We ran r2SCAN on CsYbI3 (Pnma) and found that its average volume per atom is 45.8 A^3/atom.
We ran r²SCAN+rVV10 on Tl5Se2I (I4/mcm) and found that its average volume per atom is 31.8 A^3/atom.
When S2O3Cl3 (P-1) is calculated with r²SCAN+D4, the volumetric mass density is 2.20 g cm⁻³ and the decomposition energy (negative if stable) is 134 meV atom⁻¹.
When PbBiInTe4 (P3m1) is calculated with r²SCAN+rVV10, the magnetization M is 0.00 Bohr magnetons per atom.
When spinel cobalt orthotitanate (Fd-3m) is calculated with r²SCAN+U, the average volume per atom is 10.8 A^3/atom.
We ran r2SCAN on CrWSi4N8 (Pm) and found that its average volume per atom is 10.3 A^3/atom.
When Cs2SrF4 (Pbam) is calculated with r2SCAN, the volumetric mass density is 4.26 g cm⁻³, the decomposition energy (negative if stable) is 37 meV atom⁻¹ and the atomization energy per atom is 4.37 eV/atom.
When Co5O4(AsO4)2 (P-1) is calculated with r²SCAN+U, the volumetric mass density is 5.00 g cm⁻³ and the decomposition energy (negative if stable) is 86 meV atom⁻¹.
When europium oxyiodide (P4/nmm) is calculated with the Hubbard-I limit (on PBEsol, with multiplets scaled to measurement), the Δ_CT (occupied bands → 4f states) is 2.6 eV and the lanthanide valence in the Hubbard-I approximation is 3.
When RuBe2 (P-62m) is calculated with r2SCAN, the average volume per atom is 10.5 A^3/atom.
When hexagonal manganese arsenide is calculated with r2SCAN, the maximum local moment m_max is 3.73 μB, the J_s is 1.23 T, the absolute value of the spin polarization at E_F is 8 % and the energy change from FM to the most stable non-FM ordering is 71 meV per magnetic atom. Experiment gives MnAs (P63/mmc) an ordered moment of 2.7 μB (powder, for Mn, 293 K, form factor extrapolated to H = 0, neutron diffraction) and a saturation magnetisation of 0.842 T (hexagonal).
We ran r2SCAN on Ca2Cu2ZnSi3 (Amm2) and found that its volumetric mass density is 4.15 g cm⁻³, its decomposition energy (negative if stable) is 29 meV atom⁻¹, its atomization energy per atom is 3.87 eV/atom and its density of states at the Fermi energy is 0.38 per eV per atom.